Computed values

Q: What does DFT (r2SCAN) give for Ca3Cu2Zn7 [R-3m] (remark: metallic, and in good metals electrons carry most of the heat)?
A: The B/G is 2.06, the longitudinal sound velocity v_L is 4.45 km s⁻¹, the transverse speed of sound is 2.42 km s⁻¹, the mean acoustic wave velocity is 2.69 km s⁻¹, the Debye characteristic temperature is 307 K and the minimum lattice thermal conductivity κ_min is 0.76 W/mK.

Q: What does r2SCAN+rVV10 give for K2NaSnAs2 [Ibam, no. 72]?
A: The N(E_F) is 0.26 per eV per atom.

Q: What does DFT (r2SCAN) give for PtCuAu2 [P4/mmm, no. 123]?
A: The intraband plasma frequency is 6.89 eV, the rms band velocity at the Fermi level is 7.63 ×10⁵ m/s, the ρλ is 8.99 ×10⁻¹⁶ Ω m², the lowest plasma frequency ω_p is 6.80 eV, the maximum plasma frequency is 6.94 eV and the electrical resistivity times electron mean free path (ρ·λ) for transport along the best axis is 8.60 ×10⁻¹⁶ Ω m².

Q: What does r2SCAN+rVV10 give for Li2Cd(CO3)2 [R-3, no. 148]?
A: The Cd 4d orbital occupancy per atom is 10, the centre of gravity of the occupied Cd 4d states with respect to the top of the valence band is -6.17 eV, the C 2p orbital occupancy per atom is 1.4, the centre of gravity of the occupied C 2p states with respect to the top of the valence band is -6.19 eV, the O 2p orbital occupancy per atom is 4.9 and the centre of gravity of the occupied O 2p states with respect to the top of the valence band is -3.35 eV.

Task: estimate the DFT (r2SCAN) result for Sr3Al2Si3 [Cmcm].
Answer: width of the hyperbolic frequency range 0.00 eV and mean imaginary dielectric constant ε₂ due to interband transitions at wavelengths of 800 to 2500 nm 17

Q: What does DFT (r2SCAN) give for Y6NiZn5 [Cmmm]?
A: The intraband plasma frequency is 3.29 eV, the rms band velocity at the Fermi level is 3.54 ×10⁵ m/s, the ρλ is 17.2 ×10⁻¹⁶ Ω m², the lowest plasma frequency ω_p is 3.01 eV, the maximum plasma frequency is 3.73 eV and the electrical resistivity times electron mean free path (ρ·λ) for transport along the best axis is 14.0 ×10⁻¹⁶ Ω m².

Q: What does r2SCAN+rVV10 give for LaY4Te5 [Immm]?
A: The DOS(E_F) (with SOC) is 0.59 per eV per atom.

Q: What does r2SCAN+U give for LiNiGeO4 [Imma]?
A: The average QTAIM atomic volume of Li is 3.0 Å3, the average QTAIM atomic volume of Ni is 7.7 Å3, the average QTAIM atomic volume of Ge is 6.1 Å3 and the average QTAIM atomic volume of O is 12.6 Å3.

Task: estimate the DFT (r2SCAN) result for Mg2Cu7Al12 [P-6, no. 174].
Answer: ε_1 at 633 nm -19 and ε_2 at 633 nm 30

Q: What does DFT (r2SCAN) give for CaFe2Ga9 [P6/mmm, no. 191]?
A: The maximum spin moment within an atomic sphere is 1.20 Bohr magnetons.

Task: estimate the hybrid DFT (HSE06) result for orthorhombic I [Cmce].
Answer: calculated minimum vertical gap between the valence and conduction bands 1.97 eV, calculated E_g (with SOC) 1.44 eV and calculated spin-orbit-corrected direct band-gap energy 1.86 eV
In the lab, it shows a band gap of 1.35 eV (electrical and photoconductivity measurements) and a band gap of 1.3 eV.

Task: estimate the r2SCAN+U result for Rb2Mn(HPO4)(H2PO4)F2 [P2_1, no. 4].
Answer: average QTAIM atomic volume of Rb 25.2 Å3, average QTAIM atomic volume of Mn 7.8 Å3, average QTAIM atomic volume of H 1.2 Å3, average QTAIM atomic volume of P 2.8 Å3, average QTAIM atomic volume of O 16.1 Å3 and average QTAIM atomic volume of F 15.3 Å3

Q: What does DFT (r2SCAN) give for CaV2O6 [C2/m, no. 12]?
A: The B/G is 1.15, the longitudinal sound velocity v_L is 4.86 km s⁻¹, the transverse speed of sound is 3.08 km s⁻¹, the mean acoustic wave velocity is 3.39 km s⁻¹, the Debye characteristic temperature is 417 K and the minimum lattice thermal conductivity κ_min is 1.0 W/mK.

Task: estimate the DFT (r2SCAN) result for AlB2-type NbB2 [P6/mmm, no. 191].
Answer: principal component of the electric field gradient at the niobium site 4.68 ×10²¹ V/m², EFG asymmetry parameter η at the Nb site 0.00, absolute value of the nuclear quadrupole coupling constant of niobium 36.2 MHz, highest ν_NQR(Nb) 6.03 MHz, principal component of the electric field gradient at the boron site 0.08 ×10²¹ V/m² and EFG asymmetry parameter η at the B site 0.00
As measured, NbB2 (P6/mmm) has a quadrupole coupling of 33.6 MHz (for Nb, for ⁹³Nb, by nuclear magnetic resonance, on a powder).

Task: estimate the r2SCAN+U result for Li4NiPtO6 [C2, no. 5].
Answer: energy above the convex hull 0.0 meV per atom, D_calc 6.11 g/cc and SOC-corrected formation energy -1.599 eV atom⁻¹

Q: What does r2SCAN shifted to the HSE06 gap give for Rb2HgPdF6 [Fm-3m]?
A: The static refractive index n(0) is 1.74, the electronic contribution to the dielectric constant is 3.04, the index of refraction at 589 nm is 1.83, the lowest photon energy with direct absorption coefficient α_dir ≥ 1 μm⁻¹ is 2.91 eV, the calculated offset of the absorption onset above the band gap is 0.51 eV and the lowest photon energy with direct absorption coefficient α_dir ≥ 10 μm⁻¹ is 3.25 eV.

Task: estimate the r2SCAN+rVV10 result for Fr2PdBr5 [P4/mmm, no. 123].
Answer: average net Bader charge per Fr atom 0.86 e, average net Bader charge per Pd atom 0.64 e and average net Bader charge per Br atom -0.47 e

Task: estimate the r2SCAN+U result for inverse spinel NiGa2O4 [Imma, no. 74].
Answer: average net Bader charge per Ni atom 1.32 e, average net Bader charge per Ga atom 1.97 e and average net Bader charge per O atom -1.32 e

Task: estimate the DFT (r2SCAN) result for Sc2Ru12Si7 [P-6, no. 174].
Answer: free-carrier plasma energy without interband screening 2.00 eV, lowest of the three principal unscreened plasma energies 1.22 eV, energy of the lowest plasmon mode 21.73 eV, solar absorptivity of the opaque material 39 %, daylight transmittance of a 10 nm film 19 % and width of the hyperbolic frequency range 0.00 eV

Task: estimate the DFT (r2SCAN) result for YCu8Zn4 [I4/mmm].
Answer: ε_1 at 633 nm -17 and ε_2 at 633 nm 11

Task: estimate the DFT (r2SCAN) result for Ni8Si2As [C2/m].
Answer: formation energy -0.34 eV atom⁻¹

Task: estimate the r2SCAN+rVV10 result for BaIn2Bi [Cmcm].
Answer: average QTAIM atomic volume of Ba 31.1 Å3, average QTAIM atomic volume of In 30.7 Å3 and average QTAIM atomic volume of Bi 43.0 Å3

Task: estimate the DFT (r2SCAN) result for ScCo2RhB [P4/mmm].
Answer: log-log slope of magnetic moment versus volume 2.69 and bulk modulus B 172 GPa

Task: estimate the r2SCAN+rVV10 result for FrEuCl3 [I4/mcm, no. 140].
Answer: valence band effective density of states N_v at 300 K 1.3e+21 cm^-3 and energy separation to the next valence band of the same spin 0.00 eV

Q: What does r2SCAN+rVV10 give for C28H12F4I2N2 [P-1, no. 2]?
A: The I 5p orbital occupancy per atom is 4.8, the centre of gravity of the occupied I 5p states with respect to the top of the valence band is -1.66 eV, the F 2p orbital occupancy per atom is 5.2 and the centre of gravity of the occupied F 2p states with respect to the top of the valence band is -6.41 eV.

Task: estimate the r2SCAN+rVV10 result for Ca2La4As3N2 [I4/mmm].
Answer: absolute value of the nuclear quadrupole coupling constant of lanthanum 126 MHz, highest ν_NQR(La) 26.7 MHz, principal component of the electric field gradient at the nitrogen site 1.91 ×10²¹ V/m², EFG asymmetry parameter η at the N site 0.00, absolute value of the nuclear quadrupole coupling constant of nitrogen 0.943 MHz and highest ν_NQR(N) 0.708 MHz

Q: What does DFT (r2SCAN) give for La2YRu [Cmcm, no. 63]?
A: The principal component of the electric field gradient at the ruthenium site is -4.52 ×10²¹ V/m², the EFG asymmetry parameter η at the Ru site is 0.54, the absolute value of the nuclear quadrupole coupling constant of ruthenium is 50.3 MHz and the highest ν_NQR(Ru) is 14.4 MHz.

Task: estimate the DFT (r2SCAN) result for Hf2Ti3Fe2 [C2/m].
Answer: average QTAIM atomic volume of Hf 18.7 Å3, average QTAIM atomic volume of Ti 12.7 Å3 and average QTAIM atomic volume of Fe 20.5 Å3

Task: estimate the DFT (r2SCAN) result for NbSb [Cmcm, no. 63].
Answer: N(E_F) 0.44 per eV per atom

Task: estimate the hybrid DFT (HSE06) result for BaAu2Si [I-42d, no. 122].
Answer: calculated electronic band gap 0.00 eV

Task: estimate the hybrid DFT (HSE06) result for PrMoO4 [C2/c, no. 15] (remark: 4f levels left out).
Answer: calculated minimum vertical gap between the valence and conduction bands 1.37 eV

Task: estimate the DFT (r2SCAN) result for Ti2Co5AlB2 [P4/mbm, no. 127].
Answer: average QTAIM atomic volume of Ti 9.0 Å3, average QTAIM atomic volume of Co 13.0 Å3, average QTAIM atomic volume of Al 5.6 Å3 and average QTAIM atomic volume of B 7.8 Å3